Simulation summary

DFT (PBE) predicts that NiAs-type ScTe (P63/mmc) (started as NiAs type) has an E_f of -1.17 eV per atom.

HSE06 hybrid DFT predicts that a nanosheet of BiAs₃Se₂Te₄ has an E_vac − E_CBM of 4.37 eV.

rigid-ion Morse (force field) predicts that SnGe₂SiO₈ (C2/m) has a lowest zone-center optical phonon frequency (negative if imaginary) of 143.9 1/cm.

GFN1-xTB (tight binding) gives Ga₃AlAs₄ (Cm) (-4.5% biaxial strain in the (010) plane) a strain energy of 31.45 meV/atom and a ⟨σ∥⟩ (tension positive) of -4.383 GPa.

DFT (PBE) predicts that Mg4CePtAg2 (R-3m) has a density of states N(E) averaged over approximately EF ± 0.2 eV of 1.552 states/eV per atom, a spin polarization near the Fermi level of 63.81 % and a maximum site-projected spin moment of 0.873 μ_B.

DFT (PBEsol) gives NaMnAs (P4/nmm) a B0 of 42 GPa.

DFT (PBE) gives Ni₆BSi₂ (P6̄2m) (-1.6% uniaxial strain along [0001]) a density of states N(E) averaged over approximately EF ± 0.2 eV of 0.449 states/eV per atom.

DFT (PBE) predicts that LuBi₂O₄Cl (P4/mmm) (-0.5% biaxial strain in the (001) plane) (remark: without LO-TO splitting) has an ω_max(Γ) of 540 1/cm.

PET-MAD-S 1.6+D3(BJ) (machine-learned potential) gives Zr₂Br₃Cl₅ (P1) (+2% biaxial strain in the (001) plane) a strain energy of 1.882 meV/atom and a ⟨σ∥⟩ (tension positive) of 0.486 GPa.

DFT (PBE) predicts that BST50 (Fm3̄m) (+1.5% shear strain between [110] and [001]) has a computed minimum direct energy gap of 1.757 eV. Experiment gives BaSrTi2O6 (alloy, Pm-3m) a smallest direct gap of 3.96 eV (film, optical transmittance).

DFT (PBEsol) gives CdPbSSe (R3m) (+1% biaxial strain in the (10-10) plane) a computed bandgap energy of 0.43 eV.

BLYP predicts that diiron silicide (P6₃/mmc) (on the lattice of Fe2Ge) has a density of states N(E) averaged over approximately EF ± 0.2 eV of 0.984 states/eV per atom, a spin polarization near the Fermi level of -44.09 % and a maximum site-projected spin moment of 2.186 μ_B.

PET-OMat-S (machine-learned potential) predicts that EuZn₃ (Fm3̄m) has a lowest zone-center optical phonon frequency (negative if imaginary) of 89.98 1/cm.

PW91 predicts that CoPdCu (P3̄m1) (+1.5% biaxial strain in the (0001) plane) has a density of states N(E) averaged over approximately EF ± 0.2 eV of 0.953 states/eV per atom, a spin polarization near the Fermi level of -64.84 % and a maximum site-projected spin moment of 1.800 μ_B.

SevenNet-0 (machine-learned potential) predicts that CaF2-type cobalt disilicide (remark: without LO-TO splitting) has an ω_max(Γ) of 319 1/cm.

HSE06 hybrid DFT gives WVS4 (P-6m2) a maximum site-projected spin moment of 1.127 μ_B.

PET-OMat-S (machine-learned potential) predicts that Be₃PBi (Pmm2) (remark: without LO-TO splitting) has an ω_max(Γ) of 475 1/cm.

DFT (PBE) gives Pb₂STe (R3̄m) (remark: doubtful: it includes the strain energy of another functional's geometry) a total energy with respect to the P3m1 structure of -49.90 meV/atom.

DFT (PBEsol) gives PbSnSSe (R3m) a B0 of 57 GPa.

DFT-LDA gives ZnCdSeTe (P3m1) an elastic stiffness coefficient c33 of 102.0 GPa, an elastic stiffness coefficient c44 of 16.43 GPa, a ν_VRH of 0.336, a polycrystalline longitudinal sound velocity of 3.770 km/s, a polycrystalline transverse sound velocity of 1.873 km/s and an elastic-constant Debye temperature TD of 207.6 K.

r2SCAN meta-GGA predicts that δ′-niobium nitride (started as P63/mmc (form 2)) has a density of states N(E) averaged over approximately EF ± 0.2 eV of 0.179 states/eV per atom and an avg. Fermi velocity vF of 4.591 10⁵ m/s.

DFT (PBE) gives CuMnO₂ (P4/mmm) a unit-cell parameter a of 2.907 Å, a c-axis length of 4.984 Å, a ρ of 5.934 g/cc and a mean nearest-neighbour distance of 2.055 Å. In the lab, CuMnO2 (crednerite, C2/m) shows a density of 5.49 g/cm³ (calculated from cell).

DFT (PBE) gives KScTi₂O₆ (I4̄2m) a computed bandgap energy of 1.99 eV.

SevenNet-0 (machine-learned potential) gives Na₂AgCuO₄ (Amm2) (+1% biaxial strain in the (100) plane) a strain energy of 0.738 meV/atom and a ⟨σ∥⟩ (tension positive) of 0.768 GPa.

DFT (PBEsol) gives Mg₃ZnO₄ (Pmmm) (-3% uniaxial strain along [100], other dimensions held) a total (electronic + ionic) dielectric constant of 11.6.

PET-MAD-S 1.6 (machine-learned potential) gives HfMoC (P31m) an elastic stiffness coefficient c44 of 110.9 GPa.

MACE-MPA-0 (machine-learned potential) gives Cu₃NbSe₂S₂ (Cmm2) (+0.5% biaxial strain in the (001) plane) a strain energy of 0.312 meV/atom and a ⟨σ∥⟩ (tension positive) of 0.442 GPa.

DFT (PBEsol) gives ScInAl₂N₄ (P3m1) (at 4.5 GPa) a cell volume per atom of 12.3 Å³ per atom.

PBE+D3(BJ) gives zinc orthostannate (Pbam) (-0.5% biaxial strain in the (001) plane) a computed minimum direct energy gap of 1.456 eV.

DFT (PBE) gives Sc₃YBN₅ (R3m) a ρ of 4.635 g/cc, a mean nearest-neighbour distance of 2.193 Å, a unit-cell parameter a of 3.166 Å, a c-axis length of 37.71 Å and an average B-site bond length (6 nearest neighbors) of 2.056 Å.

DFT-LDA predicts that WNbCrN₃ (R32) (remark: doubtful) has an E_f of -0.97 eV per atom.

HSE06@PBE gives Li₂NbSbO₆ (R3) (R3 order with 46% unlike pairs) a computed bandgap energy of 4.93 eV.